First-principles data

TaZr$_{2}$Se$_{6}$, neutral vacant Ta site in a sheet, 36-atom cell, from the pure elements; HSE06 (remark: doubtful: it includes the strain energy of another functional's geometry); formation energy 3.7 eV
MnCs$_{2}$Br$_{6}$, thin (111)-oriented layer, about 12 Å thick (on the ordered crystal's own axes); LDA; magnetic moment 0.3 μB per atom
Zn$_{6}$Ir$_{2}$Mg (R-3m); r2SCAN+SOC (remark: doubtful: it includes the strain energy of another functional's geometry); formation energy -0.2 eV per atom
Mg4ZnSn3 (P4/mmm); PET-OMAD-S (machine-learned potential); shear modulus (Hill average) 12.74 GPa; Young's modulus (Hill average) 35.11 GPa; elastic constant C11 75.20 GPa; elastic constant C12 29.39 GPa; elastic constant C13 39.53 GPa; elastic constant C33 64.02 GPa
Mo$_{3}$Nb$_{2}$Si$_{10}$ (Fmmm); r2SCAN+SOC; formation energy -0.4 eV per atom
Sb$_{2}$AsS$_{2}$ (C2/m), Bi replacing As, 1 in 6; HSE06+D3(BJ); calculated widest gap near the Fermi level 0.371 eV; calculated gap between filled and empty levels 0.371 eV
In$_{3}$Ti$_{3}$Sc (P6$_{3}$/m), (0001) surface, 7.0 Å film; HSE06; work function 4.3 eV
MgSiO3 post-perovskite (Cmcm); HISS; calculated widest gap near the Fermi level 8.435 eV; calculated gap between filled and empty levels 8.435 eV; vs measured: MgSiO3 (enstatite, Pbca): band gap = 8.8 eV (300 K, normal-incidence specular reflectance)
InLaTl$_{2}$O$_{4}$ (P2/m); MACE-MPA-0 (machine-learned potential); volume 18 Å³ per atom
monoclinic wolframite NbScO$_{4}$, Er replacing Sc, 1 in 4; M06-2X (remark: doubtful); calculated widest gap near the Fermi level 8.561 eV; vs measured: undoped NbScO4 (monoclinic wolframite-type, P2/c): band gap = 4.8 eV (powder, UV-vis diffuse reflectance)
CuCoTi$_{2}$ (P4mm), Sc replacing Ti (next to 2 Co, 4 Cu and 8 Ti), 1 in 16; r²SCAN; lattice constant a 3.072 Å; lattice constant c 5.945 Å; mean distance from the doped site to its 14 nearest neighbours 2.904 Å; change in volume per atom 1.377 %
ordered CdS$_{0.5}$Se$_{0.5}$ (Pmmn), (100) surface, 9.7 Å film; PBEsol; work function 5.0 eV